Calculated properties

Task: estimate the MS2 result for Ba2Au6In (space group No. 225) (remark: doubtful).
Answer: density of electronic states g(E) within roughly 0.2 eV on either side of the Fermi level 0.265 states/eV per atom

Q: What does PBEsol give for Sc5PdSi4 (space group No. 123) (remark: doubtful: the cell's symmetry or starting geometry may have kept it from a lower structure)?
A: The density of electronic states g(E) within roughly 0.2 eV on either side of the Fermi level is 1.008 states/eV per atom.

Q: What does r2SCAN give for Fe4Pd3 (space group No. 139) (on the lattice of Fe4Co3)?
A: The density of electronic states g(E) within roughly 0.2 eV on either side of the Fermi level is 0.745 states/eV per atom, the spin polarization near EF is -65.32 % and the highest spin moment of any atom is 3.071 μB.

Q: What does AM05 give for PdAs2O6 (space group No. 162) (-1% biaxial strain in the (10-10) plane)?
A: The density of electronic states g(E) within roughly 0.2 eV on either side of the Fermi level is 0.439 states/eV per atom.

Q: What does PBEsol give for FeCo5Mg2 (space group No. 139)?
A: The density of electronic states g(E) within roughly 0.2 eV on either side of the Fermi level is 0.690 states/eV per atom, the spin polarization near EF is -43.73 %, the highest spin moment of any atom is 2.535 μB, the spin-orbit-induced magnetic anisotropy energy (positive for an easy axis) is -0.040 meV per atom, the Ku is -0.529 MJ/m³ and the orbital magnetic moment of the most magnetic element is 0.047 μB.

Task: estimate the rev-vdW-DF2 result for TaSiC2 (space group No. 160).
Answer: density of electronic states g(E) within roughly 0.2 eV on either side of the Fermi level 0.426 states/eV per atom and average Fermi velocity 3.783 10⁵ m/s

Q: What does AM05 give for HfPd2NiGe2 (space group No. 115) (on the lattice of TiPd2NiGe2)?
A: The density of electronic states g(E) within roughly 0.2 eV on either side of the Fermi level is 0.649 states/eV per atom.

Task: estimate the PBEsol result for HgCu5 (space group Amm2).
Answer: density of electronic states g(E) within roughly 0.2 eV on either side of the Fermi level 0.283 states/eV per atom and structural energy difference relative to the P-62m form 33.14 meV per atom

Task: estimate the rSCAN result for Ir3Ag4Cu (space group No. 10).
Answer: density of electronic states g(E) within roughly 0.2 eV on either side of the Fermi level 0.975 states/eV per atom

Q: What does PBEsol give for PrRhNiPbSb (space group No. 129)?
A: The density of electronic states g(E) within roughly 0.2 eV on either side of the Fermi level is 2.206 states/eV per atom, the spin polarization near EF is 70.99 % and the highest spin moment of any atom is 2.019 μB.

Task: estimate the AM05 result for MnCoSi (space group No. 107) (on the lattice of MnCoGe).
Answer: density of electronic states g(E) within roughly 0.2 eV on either side of the Fermi level 0.790 states/eV per atom, average Fermi velocity 2.610 10⁵ m/s, spin polarization near EF 0.97 % and highest spin moment of any atom 2.002 μB
Measurements on unstrained MnCoSi (Pnma) find an ordered moment of 2.2 μB (for Mn, roughly, in the non-collinear state).

Q: What does HSE06 give for U2NiZnSn2 (space group No. 187) (+3% biaxial strain in the (0001) plane, other dimensions held)?
A: The density of electronic states g(E) within roughly 0.2 eV on either side of the Fermi level is 0.514 states/eV per atom and the spin polarization near EF is 32.19 %.

Q: What does SOGGA give for Ta3Ti3In2 (space group I4mm)?
A: The density of electronic states g(E) within roughly 0.2 eV on either side of the Fermi level is 0.785 states/eV per atom.

Task: estimate the LDA result for CsReCl6 (space group R-3m) (at 2 GPa).
Answer: density of electronic states g(E) within roughly 0.2 eV on either side of the Fermi level 0.612 states/eV per atom, spin polarization near EF 77.67 % and highest spin moment of any atom 1.434 μB

Q: What does r2SCAN give for Si2CGe (space group No. 26) (-0.5% biaxial strain in the (100) plane)?
A: The density of electronic states g(E) within roughly 0.2 eV on either side of the Fermi level is 0.057 states/eV per atom, the energy relative to the unstrained structure is 0.779 meV per atom and the mean in-plane stress (negative in compression) is -1.641 GPa.

Q: What does r2SCAN give for Y4Co3Zn (space group Pmm2) (-1% biaxial strain in the (010) plane) (remark: doubtful: it relaxed to a cell whose proportions differ from the given one's by over 8%)?
A: The density of electronic states g(E) within roughly 0.2 eV on either side of the Fermi level is 0.702 states/eV per atom, the spin polarization near EF is -23.97 %, the highest spin moment of any atom is 1.565 μB, the energy relative to the unstrained structure is 1.257 meV per atom and the mean in-plane stress (negative in compression) is -0.949 GPa.

Task: estimate the HSE03 result for Mn6NiBi2 (space group P-62m) (-3% biaxial strain in the (10-10) plane).
Answer: density of electronic states g(E) within roughly 0.2 eV on either side of the Fermi level 0.210 states/eV per atom, highest spin moment of any atom 4.482 μB, energy relative to the unstrained structure 8.322 meV per atom and mean in-plane stress (negative in compression) -2.267 GPa

Q: What does MS2 give for ordered Ga0.5Al0.5Ni (space group No. 225)?
A: The density of electronic states g(E) within roughly 0.2 eV on either side of the Fermi level is 0.425 states/eV per atom and the average Fermi velocity is 7.141 10⁵ m/s.

Q: What does HSE06 give for Rh3Zn2In (space group No. 123)?
A: The density of electronic states g(E) within roughly 0.2 eV on either side of the Fermi level is 0.286 states/eV per atom, the modulus of rigidity (Hill average) is 86.45 GPa, the VRH Young's modulus is 223.8 GPa, the elastic stiffness c11 is 264.8 GPa, the elastic stiffness c12 is 135.8 GPa and the elastic stiffness c13 is 139.7 GPa.

Q: What does BEEF-vdW give for VZrS4 (space group No. 82)?
A: The density of electronic states g(E) within roughly 0.2 eV on either side of the Fermi level is 0.535 states/eV per atom, the spin polarization near EF is 99.96 % and the highest spin moment of any atom is 0.922 μB.

Task: estimate the PBEsol result for Sc5CoGa4 (space group No. 123).
Answer: density of electronic states g(E) within roughly 0.2 eV on either side of the Fermi level 0.437 states/eV per atom, spin polarization near EF 2.24 %, highest spin moment of any atom 0.784 μB, spin-orbit-induced magnetic anisotropy energy (positive for an easy axis) 0.000 meV per atom, Ku 0.002 MJ/m³ and orbital magnetic moment of the most magnetic element 0.038 μB

Task: estimate the r²SCAN+rVV10 result for LaRuPtSi2 (space group No. 129).
Answer: density of electronic states g(E) within roughly 0.2 eV on either side of the Fermi level 0.408 states/eV per atom

Task: estimate the AM05 result for T′-La2CuO4 (+3.6% shear strain between [100] and [001]).
Answer: density of electronic states g(E) within roughly 0.2 eV on either side of the Fermi level 0.162 states/eV per atom, energy relative to the unstrained structure 2.585 meV per atom and τ_shear 1.639 GPa

Q: What does LDA give for Ta2B (space group No. 140) (+4.5% biaxial strain in the (001) plane)?
A: The density of electronic states g(E) within roughly 0.2 eV on either side of the Fermi level is 0.523 states/eV per atom, the energy relative to the unstrained structure is 80.39 meV per atom and the mean in-plane stress (negative in compression) is 20.68 GPa.